| crystal | space group | system | theory | remark | result | experiment |
|---|---|---|---|---|---|---|
| Ca3In2As4 | Pnnm | - | PBEsol | - | lattice constant a 6.517 Å; lattice constant b 16.04 Å; lattice constant c 4.326 Å; density 4.771 g/cm³; mean distance to the nearest neighbour 2.755 Å; shortest distance from As to its first shell of neighbours 2.646 Å | a = 6.595 Å (crystal structure determination, on the paper's own axes); Ca3In2As4 (orthorhombic): density 4.69 g/cm³ (calculated from X-ray cell) |
| In4Ga3AlN8 | P3m1 | - | PET-OMat-S (machine-learned potential) | - | volume 14 Å³ per atom | - |
| Au2In3Sb | R3m | - | PET-OMat-S (machine-learned potential) | - | lowest optical phonon at the zone centre (negative if imaginary) 22.10 cm⁻¹ | - |
| SrMgTi2O6 | I4mm | - | r2SCAN | - | density 3.978 g/cm³; mean distance to the nearest neighbour 1.939 Å; lattice constant a 5.350 Å; lattice constant c 8.856 Å; mean distance from the Mg site to its 12 nearest neighbours 2.669 Å | - |
| WAl | P-6m2 | - | PBE | - | density of states within about 0.2 eV of the Fermi level 0.620 states/eV per atom; mean Fermi velocity 6.201 10⁵ m/s | - |
| SnSi4C2Ge3 | Cm | uniaxial strain ∥ [001]: +2% | SevenNet-l3i5 (machine-learned potential) | - | volume 18 Å³ per atom | - |
| PtPd2Cd | C2/m | (100) plane strained biaxially by +2.25% | PBEsol | - | density of states within about 0.2 eV of the Fermi level 0.866 states/eV per atom; mean Fermi velocity 3.198 10⁵ m/s; mean in-plane stress, positive in tension 5.589 GPa | - |
| TiVO4 | I-4m2 | initial space group: Pmn21 | LDA | doubtful: it includes the strain energy of another functional's geometry | formation energy -3.0 eV per atom | - |
| Sr2Hg4CdIn | R-3m | +1.6% uniaxial strain along [1-100] | PET-MAD-S 1.6 (machine-learned potential) | - | energy relative to the unstrained cell 0.479 meV/atom; uniaxial stress, positive in tension 0.324 GPa | - |
| AgIn | R-3m | - | PBEsol | - | volume 20 Å³ per atom | - |
| ScInGa2O6 | R3 | +1.5% biaxial strain in (0001), no Poisson relaxation | PBEsol | doubtful | hole mass (harmonic mean over directions) 2.786 m_e | - |
| ordered Hf0.75Zr0.25O2 | P-4m2 | - | WC | - | electron effective mass 0.87 electron masses | - |